DFT results

Formula & Space group & Functional & Volume [Å³/atom] & experiment \\
\hline
orthorhombic TiWB$_{2}$ (titanium tungsten boride) & Amm2 & GGA-PBE & 10.3 & - \\
tetragonal intermetallic Sr$_{3}$Rh$_{4}$Pd$_{2}$Zn$_{6}$ & I4/mmm & r2SCAN+rVV10 & 18.9 & - \\
rhombohedral Li$_{2}$BiFe$_{3}$O$_{8}$ (lithium bismuth iron oxide) & R$\bar{3}$m & r2SCAN+U & 11.4 & - \\
tetragonal Ba$_{3}$Cl$_{2}$O$_{5}$Tb$_{2}$ & I4/mmm & r²SCAN & 20.5 & - \\
rhombohedral SrPb$_{4}$S$_{5}$ (strontium lead sulfide) & R$\bar{3}$m & r2SCAN+rVV10 & 26.5 & - \\
rhombohedral BaSr$_{2}$Mn$_{6}$N$_{6}$ (barium strontium manganese nitride) & R$\bar{3}$ & r2SCAN+rVV10 & 14.1 & - \\
orthorhombic CoCs$_{4}$O$_{2}$Te & Imm2 & r²SCAN & 41.5 & - \\
rhombohedral intermetallic Y$_{3}$Pd$_{2}$ & R$\bar{3}$ & r²SCAN & 24.5 & - \\
orthorhombic intermetallic WIrPt$_{2}$ & Pmmn & r²SCAN & 15.0 & - \\
monoclinic iron antimonate (FeSbO$_{4}$) & P2/c & r2SCAN+U & 10.9 & - \\
orthorhombic BrCuHgS & Pmma & GGA-PBE & 25.0 & volume = 23.77 Å³/atom (diffraction) \\
orthorhombic KAgS (potassium silver sulfide) & Pnma & HSEsol & 31.3 & - \\